Calculated properties

At the revTPSS level, Sc4YB2N7 in Cm shows a calculated band gap of 0.81 eV. At the r2SCAN+rVV10 level, Ga8Te2Se3S3 in P3m1 shows a calculated band gap of 1.04 eV. At the vdW-DF level, Fe2OS in R-3m (remark: not the ground state) shows an average volume per atom of 13.1 Å^3/atom. At the DFT (PBEsol) level, TaSiCSn in Pmm2 (pressurized to 2.5 GPa) shows an average volume per atom of 16.2 Å^3/atom. At the PBE+D2 level, diamond cubic Sn shows an average volume per atom of 34.5 Å^3/atom. As measured, it has a volume of 34.19 Å³/atom (diffraction). According to DFT (PBEsol), Ge3Si3N8 in P31c ((0001) plane strained biaxially by +3%, remaining dimensions unchanged) has a me* of 0.33 m_e. At the DFT (PBEsol) level, Cu6TaVSe8 in P-4m2 (+2% (001) biaxial strain) shows a hole effective mass (harmonic mean over directions) of 0.598 m_e, a strain energy of 4.483 meV atom⁻¹ and an average in-plane stress (tensile positive) of 1.737 GPa. According to DFT (PBEsol), CsCl-type RuSc has an average volume per atom of 15.9 Å^3/atom. Experimentally, it has a volume of 16.43 Å³/atom (diffraction). At the r2SCAN meta-GGA level, Ca2SrP2O8 in R-3m (+3.6% axial strain in the [0001] direction) shows a me* of 1.59 m_e. According to DFT (PBEsol), IrCuAl2 in P4mm has an E_form of -0.41 eV/atom. According to DFT-LDA, ScGaAl2As4 in I4/mmm (lattice fixed to that of ScInAl2As4) has a density of states within about 0.2 eV of the Fermi energy of 0.459 states/eV per atom. According to DFT (PBEsol), MnFeCo in I4mm (+2% axial strain in the [100] direction) (remark: doubtful) has a near-EF spin polarization of 46.27 %. According to DFT (PBE), Mn2SeTe in R-3m (+3.6% shear strain between [11-20] and [1-100]) has a largest atomic spin magnetic moment of 4.129 μ_B. According to DFT (PBE), tetragonal perovskite PbTiO3 (+0.8% axial strain in the [001] direction) has a lowest q = 0 optical phonon frequency ν_opt (minus sign if imaginary) of 94.30 cm-1, a direction-averaged optical dielectric constant of 6.108, a directionally averaged long-wavelength refractive index of 2.471 and a refractive index difference ne − no of -0.061. Measurements on unstrained PbTiO3 (P4mm) find an electronic permittivity of 7 (300 K) and a refractive index of 2.6977 (at 589 nm). According to DFT (PBEsol), Ba2ScNbS6 in Fm-3m has an E_form of -1.71 eV/atom. According to GW (G0W0 from PBE), SrZrO3 in P4mm has a calculated direct band gap of 5.315 eV.